{"compound": "CdZn3S2Se2", "space_group": "P3m1", "system": "4 GPa", "method": "PBE", "mean atomic volume [Å³/atom]": 21.9}
{"compound": "MoRu2Ni", "space_group": "P-6m2", "method": "PET-OMat-S (machine-learned potential)", "mean atomic volume [Å³/atom]": 13.7}
{"compound": "beta-cristobalite silicon(IV) oxide", "space_group": "Fd-3m", "system": "ε_[111] = +2.4%, uniaxial", "method": "PBE", "mean atomic volume [Å³/atom]": 17.5, "lab value": "unstrained SiO2 (Fd-3m): volume = 15.04 Å³/atom (diffraction)"}
{"compound": "Ti3Hf2C2N3", "space_group": "I4/mmm", "system": "under biaxial strain of +1.6% in the (001) plane", "method": "LDA", "mean atomic volume [Å³/atom]": 10.7}
{"compound": "BiSb3Se3Te3", "space_group": "R3m", "method": "PET-MAD-S 1.6+D3(BJ) (machine-learned potential)", "mean atomic volume [Å³/atom]": 30.3}
{"compound": "HfTa3C4", "space_group": "Pm-3m", "system": "under biaxial strain of +1% in the (111) plane", "method": "PBE", "mean atomic volume [Å³/atom]": 11.6}
{"compound": "Fe4CoPtNi4", "space_group": "Pm", "system": "under biaxial strain of +1.5% in the (001) plane", "method": "EAM (force field)", "mean atomic volume [Å³/atom]": 11.6}
{"compound": "Ru3Ni", "space_group": "Pmmm", "system": "2.5 GPa", "method": "rev-vdW-DF2", "mean atomic volume [Å³/atom]": 13.0}
{"compound": "CaMgF4", "space_group": "Cmmm", "method": "PBEsol", "mean atomic volume [Å³/atom]": 13.3}
{"compound": "GeSi3O8", "space_group": "Immm", "system": "at 6 GPa", "method": "PBEsol", "mean atomic volume [Å³/atom]": 8.1}
{"compound": "AuCu3-type ThSn3", "space_group": "Pm-3m", "method": "optB86b-vdW", "mean atomic volume [Å³/atom]": 26.4, "lab value": "volume = 26.31 Å³/atom (diffraction)"}
{"compound": "tetragonal Ruddlesden-Popper Sr3Hf2O7", "method": "SevenNet-l3i5 (machine-learned potential)", "mean atomic volume [Å³/atom]": 15.0}